First-principles data

LiFeF4 (space group C2, No. 5) by DFT (PBE) → mass density 3.51 g/cm^3, E_hull (compound itself excluded from the hull) 36 meV atom⁻¹, E_coh per atom 4.28 eV/atom
double perovskite Cs2AgAsCl6 by DFT (r2SCAN) → E_f -1.4 eV/atom
LiF (space group P4_2/mnm, No. 136) by DFT (r2SCAN) → volume 10 Å3/atom; vs experimental value: LiF (Fm-3m): volume 8.17 Å³/atom (diffraction)
Tl2AgBiF6 (space group P2_1/c, No. 14) by DFT (r2SCAN) → net magnetization 0.0 μ_B/atom
SrPt2Ge2 (space group I4/mmm, No. 139) by DFT (r2SCAN) → calculated energy band gap 0.0 eV
Mg4Ni6SiP (space group R-3m, No. 166) by PBEsol, at 300 K with vibrations → PBEsol volume at 300 K including vibrational effects 12.86 Å3/atom
HfMoI7 (space group Cm, No. 8) by r²SCAN+rVV10 → E_f -0.7 eV/atom
RbK3Pt2Te4 (space group Pmm2, No. 25) by r²SCAN+rVV10 → E_f -0.9 eV/atom
Mn2O(OH)3 (space group C2/m, No. 12) by r²SCAN+U+rVV10 → mass density 3.81 g/cm^3
Na2Mn3O7 (space group P-1, No. 2) by r²SCAN+rVV10 → shear modulus G 40 GPa, Young's modulus (Y) 104 GPa
Ba2OSe (space group R-3m, No. 166) by r²SCAN+rVV10 → mass density 5.57 g/cm^3, E_hull (compound itself excluded from the hull) 127 meV atom⁻¹, E_coh per atom 4.99 eV/atom
FrFeF3 (space group Ama2, No. 40) by r²SCAN+U → net magnetization 0.0 μ_B/atom
Na4CdAs2 (space group R-3m, No. 166) by r²SCAN+rVV10 → net magnetization 0.0 μ_B/atom
LuYCl6 (space group Cc, No. 9) by hybrid DFT (HSE06) → calculated energy band gap 6.1 eV
Li2CaGe (space group Fm-3m) by DFT (r2SCAN) → mass density 2.94 g/cm^3, E_hull (compound itself excluded from the hull) 29 meV atom⁻¹, E_coh per atom 2.77 eV/atom
CuW3TeI5 (space group P-1, No. 2) by hybrid DFT (HSE06) → calculated direct band gap 2.13 eV